Computed values

- Sc3Pd2Au in P4/mmm: HSE03 (remark: without LO-TO splitting) top optical phonon 260 cm-1
- cubic CsCdCl3: LDA (remark: without LO-TO splitting) top optical phonon 261 cm-1
- Nb3W2Mo in P2/m, +1.5% uniaxial strain along [001]: PET-OMat-S (machine-learned potential) (remark: without LO-TO splitting) top optical phonon 231 cm-1
- MnFeS2 in P-4m2: rVV10 (remark: doubtful; without LO-TO splitting) top optical phonon 363 cm-1
- Tl3AsSe3 in R3m, at 1 GPa: PBEsol (remark: without LO-TO splitting) top optical phonon 234 cm-1
- ReB2-type RuB2 in P63/mmc, +1% uniaxial strain along [0001]: PET-OMAD-S (machine-learned potential) (remark: without LO-TO splitting) top optical phonon 718 cm-1
- AgCuF6 in R-3, +1.2% biaxial strain in the (11-20) plane: PBEsol (remark: without LO-TO splitting) top optical phonon 531 cm-1
- Al2PSb in P3m1, -3% uniaxial strain along [11-20]: r²SCAN (remark: without LO-TO splitting) top optical phonon 422 cm-1
- Y2CrN in R-3m, +3% biaxial strain in the (0001) plane: HSE06 (remark: without LO-TO splitting) top optical phonon 326 cm-1
- Nb3Ru4Cu in I4/mmm, -2.4% biaxial strain in the (001) plane: SevenNet-l3i5 (machine-learned potential) (remark: without LO-TO splitting) top optical phonon 226 cm-1
- CaAu2Si in R-3m: PBEsol (remark: without LO-TO splitting) top optical phonon 259 cm-1
- Ti2AgPdGa2 in P-6m2, at 12 GPa: MACE-MPA-0 (machine-learned potential) (remark: without LO-TO splitting) top optical phonon 259 cm-1
- CsRbHCl in R3m, +1.6% biaxial strain in the (0001) plane, other dimensions held: LC-ωPBE (remark: without LO-TO splitting) top optical phonon 535 cm-1
- CsGaS2 in R-3m, on the lattice of CsScS2: PBEsol (remark: without LO-TO splitting) top optical phonon 278 cm-1
- AgHg2InSe4 in I-42m, -1% biaxial strain in the (001) plane: PET-MAD-S 1.6 (machine-learned potential) (remark: without LO-TO splitting) top optical phonon 196 cm-1
- Sb2Te3 in I41md: LDA (remark: without LO-TO splitting) top optical phonon 166 cm-1; vs measured: Sb2Te3 (rhombohedral, R-3m): highest zone-centre phonon 165 cm⁻¹ (Raman spectroscopy)